Calculated properties

monoclinic Y3Li2NaS6 in C2/m | DFT-LDA | theoretical energy gap: 1.95 eV
WC-type RuB, +1.6% strain applied along the [11-20] axis | OFR2 | theoretical energy gap: 0.00 eV
Ni3In2Se2 in R-3m | DFT (PBEsol) | theoretical energy gap: 0.00 eV
C14H8S6 in P21/c, at 2 GPa | DD-RSH-CAM | theoretical energy gap: 2.13 eV
hexagonal LuCaNaH6 in P-6, +0.8% isotropic strain within the (11-20) plane | r2SCAN meta-GGA | theoretical energy gap: 3.57 eV
monoclinic ordered Sr0.5Ca0.5P2O4 in Cm | rev-vdW-DF2 | theoretical energy gap: 3.40 eV
rhombohedral InAu2RhLa4 in R-3m, P = 3 GPa | r2SCAN meta-GGA | theoretical energy gap: 0.00 eV
orthorhombic ordered AlP0.4As0.2Sb0.4 in Imm2 | r2SCAN meta-GGA | theoretical energy gap: 1.01 eV
MgSc2SiO6 in R-3 | DSH | theoretical energy gap: 8.08 eV
AlB2-type CrB2 in P6/mmm, +2% biaxial strain in the (0001) plane, other dimensions held | r2SCAN meta-GGA | theoretical energy gap: 0.00 eV [experiment: unstrained CrB2 (P6/mmm): band gap 0 eV (a metal, no gap)]
tetragonal Pd2USi2 in I4/mmm | optB88-vdW+SOC | theoretical energy gap: 0.00 eV [experiment: band gap 0 eV (ThCr2Si2 type, a metal, no gap)]
hexagonal BiLiBa in P63/mmc, [0001], [1-100] shear strain component = +1.8% | GW (G₀W₀@HSE06) | theoretical energy gap: 1.35 eV
trigonal TaMo2VS8 in P3m1 | DFT-LDA | theoretical energy gap: 0.00 eV
LuMoO4 in I41/amd | HSE06 hybrid DFT (remark: doubtful) | theoretical energy gap: 1.28 eV
monoclinic PtSnVSe6 in Cm, without spin polarization | mBEEF | theoretical energy gap: 0.00 eV
rhombohedral InLaS2 in R-3m, +1.5% isotropic strain within the (0001) plane | TASK | theoretical energy gap: 2.62 eV
monoclinic Fe4ZrSrGe4 in C2/m, without spin polarization | DFT-LDA | theoretical energy gap: 0.00 eV
cubic inverse perovskite Ca3GeO, P = 1 GPa | B3LYP | theoretical energy gap: 0.99 eV [experiment: Ca3GeO (Imma): optical gap 0.8 eV (from a Tauc plot for a direct gap, at room temperature, by diffuse reflectance, on a pressed powder)]
rhombohedral F in R-3m, P = 2 GPa | r²SCAN+D4 | theoretical energy gap: 3.38 eV
TaW3Se6Te2 in P-6m2 | HSE06+D3(BJ) | theoretical energy gap: 0.00 eV
PtAuAs2 in P-3m1 | HSE06 hybrid DFT | theoretical energy gap: 0.00 eV
orthorhombic PtFe3Hf4 in Pmmm, without spin polarization | AM05 | theoretical energy gap: 0.00 eV
Mg2Pd5Ag3Au2 in Cm, at 5 GPa | HSE06 hybrid DFT | theoretical energy gap: 0.00 eV
orthorhombic MnGeSb2O8 in Cmmm | r2SCAN meta-GGA (remark: not the ground state) | theoretical energy gap: 0.00 eV
BaCdH4F8 in F222 | HSE06 hybrid DFT | theoretical energy gap: 7.89 eV
trigonal NbHf5C3 in P31m | HSE06 hybrid DFT | theoretical energy gap: 0.00 eV
cubic ordered Ge0.875Sn0.125 in P-43m | DFT (PBEsol) | theoretical energy gap: 0.00 eV [experiment: Ge0.875Sn0.125 (alloy, Fd-3m): band gap 0.46 eV (film, 295 K, photoluminescence peak)]
CaLa3Rh2Si2 in P1 | HSE06 hybrid DFT | theoretical energy gap: 0.00 eV
orthorhombic Sn2Rh in Cmce, under uniaxial strain of +2% in the [100] direction, other dimensions fixed | DFT-LDA | theoretical energy gap: 0.00 eV [experiment: unstrained Sn2Rh (C16, I4/mcm): band gap 0 eV (a metal, no gap)]
triclinic CsH5P2O8 in P-1, +3% isotropic strain within the (100) plane | r2SCAN meta-GGA | theoretical energy gap: 6.33 eV
α-V2Zn2O7 in C2/c, P = 3 GPa | HSE06 hybrid DFT | theoretical energy gap: 3.81 eV
BiF3 in Cmcm | GW (G₀W₀@HSE06) | theoretical energy gap: 7.60 eV